First-principles data

SnF2 (space group No. 92), -0.8% uniaxial strain parallel to [100]
functional: PET-OMat-S (machine-learned potential)
average volume per atom: 19.3 Å³ per atom
observed: unstrained SnF2 (P212121): volume 18.11 Å³/atom (diffraction)